Simulation summary

Compound & Space group & Case & Theory & Remark & Average volume per atom [Å^3/atom] & experiment \\
\hline
trigonal CuIn$_2$ & P$\bar{3}$m1, trigonal & external pressure of 4 GPa & PBEsol & - & 18.9 & - \\
rock-salt lithium bromide & - & - & PBE & - & 20.9 & volume 20.81 Å³/atom (diffraction) \\
GaBN2 & P-62m & at 2 GPa & rev-vdW-DF2 & - & 10.9 & - \\
InGaP2 & P3m1 & -1.6% biaxial strain in the (0001) plane & MACE-MPA-0 (machine-learned potential) & - & 23.3 & - \\
Zr3Mn8Si & P3m1 & -1.2% uniaxial strain along [0001] & PBEsol & - & 13.0 & - \\
B2 AlRu & - & - & PW91 & - & 13.6 & volume 13.39 Å³/atom (diffraction) \\
tetragonal sodium thiophosphate & P$\bar{4}$2$_1$c, tetragonal & - & PET-OMat-S (machine-learned potential) & - & 21.9 & volume 21.44 Å³/atom (300 K, diffraction) \\
orthorhombic Pd$_5$Al$_3$ & Pbam, orthorhombic & +1.5% (010) biaxial strain & PET-OMat-S (machine-learned potential) & - & 14.9 & - \\
trigonal Hf$_2$Ti$_2$AlN$_3$ & P$\bar{3}$m1, trigonal & - & PET-OMat-S (machine-learned potential) & - & 12.6 & - \\
TaGe2Sb & R3m & - & PBEsol & - & 20.2 & - \\
NaCl & P63/mmc & - & PBEsol & - & 26.9 & NaCl (Fm-3m): volume 22.43 Å³/atom (diffraction) \\
trigonal Na$_2$LiF$_3$ & P$\bar{3}$m1, trigonal & +1% (0001) biaxial strain & PBEsol+D3(BJ) & - & 10.7 & - \\
hexagonal MoSeTe & P6$_3$mc, hexagonal & external pressure of 8 GPa & rev-vdW-DF2 & - & 20.2 & - \\
monoclinic CsRbCl$_8$ & Pc, monoclinic & +1.5% (100) biaxial strain & PBE & doubtful & 34.4 & - \\
Mg3Pb3S4Se2 & Cm & - & WC & - & 23.1 & - \\
rock-salt BaSe & Fm-3m & - & PBE+D3(BJ) & - & 35.8 & volume 35.94 Å³/atom (diffraction) \\